HSE06+D3 gives zinc chromite (Fd3̄m) a spin moment at the Cr site of 2.44 Bohr magnetons.

PBE+U predicts that Sc₃CrO₆ (R3̄) has a spin moment at the Cr site of 2.48 Bohr magnetons.

revTPSS gives chromium tetraphosphide (C2/c) a spin moment at the Cr site of 0.00 Bohr magnetons.

HSE06 hybrid DFT gives cadmium thiochromite thiospinel a spin moment at the Cr site of 2.87 Bohr magnetons. Experiment gives CdCr2S4 (Fd-3m) an ordered moment of 3 μB (normal cubic spinel, single crystal, for Cr, 2 K, SQUID magnetometry).

RPBE gives HgCr2S4 (Fd-3m) a spin moment at the Cr site of 2.77 Bohr magnetons. Experimentally, it has an ordered moment of 2.71 μB (for Cr, 4.2 K).

revTPSS gives Cr₂₃C₆ (Fm3̄m) a spin moment at the Cr site of 0.00 Bohr magnetons.

MS2 gives magnesiochromite (magnesium chromite) a spin moment at the Cr site of 2.37 Bohr magnetons. As measured, it has an ordered moment of 2.63 μB (for Cr, 4.2 K).

BEEF-vdW gives cubic spinel cadmium dichromium tetraoxide a spin moment at the Cr site of 2.45 Bohr magnetons.

revTPSS predicts that chromium germanium carbide MAX phase (P6₃/mmc) has a spin moment at the Cr site of 0.85 Bohr magnetons.

optB88-vdW predicts that spinel ZnCr₂Se₄ has a spin moment at the Cr site of 2.84 Bohr magnetons. As measured, ZnCr2Se4 (Fd-3m) has an ordered moment of 3.04 μB (for Cr, at 1.5 K, by neutron diffraction, on a powder).

r2SCAN meta-GGA predicts that chromic fluoride (R3̄c) has a spin moment at the Cr site of 2.38 Bohr magnetons. In the lab, it shows an ordered moment of 3 μB (rhombohedral VF3 type, for Cr, neutron diffraction).

HSE06+D3 gives Cr2O3 (R-3c) a spin moment at the Cr site of 2.40 Bohr magnetons. In the lab, it shows an ordered moment of 2.48 μB (for Cr, by spherical neutron polarimetry).

r2SCAN meta-GGA predicts that orthorhombic chromium monoboride has a spin moment at the Cr site of 0.60 Bohr magnetons.

vdW-DF2 predicts that marcasite chromium diantimonide has a spin moment at the Cr site of 2.78 Bohr magnetons. When it is measured, the ordered moment is 1.94 μB (for Cr, by neutron diffraction).

BLYP gives Cr5Ge3 (I4/mcm) a spin moment at the Cr site of 1.71 Bohr magnetons.

revTPSS gives MnP-type chromium monoarsenide a spin moment at the Cr site of 2.23 Bohr magnetons and a spin moment at the As site of 0.06 Bohr magnetons. Experiment gives CrAs (Pnma) an ordered moment of 1.7 μB (orthorhombic MnP-type, powder, for Cr, neutron diffraction).

BEEF-vdW predicts that bcc elemental chromium has a spin moment at the Cr site of 1.41 Bohr magnetons. In experiments on it, the ordered moment is 0.6 μB (bcc, for Cr, maximum of spin density wave).

SCAN gives orthorhombic heptachromium tricarbide a spin moment at the Cr site of 0.61 Bohr magnetons.

BLYP predicts that trichromium silicide (Pm3̄n) has a spin moment at the Cr site of 0.00 Bohr magnetons.

vdW-DF2 gives Cr2GaC (P63/mmc) a spin moment at the Cr site of 0.91 Bohr magnetons.

r2SCAN meta-GGA predicts that 1T-chromium ditelluride has a spin moment at the Cr site of 2.99 Bohr magnetons.

SCAN predicts that B20 chromium monosilicide has a spin moment at the Cr site of 1.90 Bohr magnetons.

HSE06+D3 predicts that NaCrSi₂O₆ (C2/c) has a spin moment at the Cr site of 2.42 Bohr magnetons. Experimentally, it has an ordered moment of 2.3 μB (for Cr).

DFT-LDA gives C15 ZrCr2 (Fd-3m) a spin moment at the Cr site of 0.00 Bohr magnetons.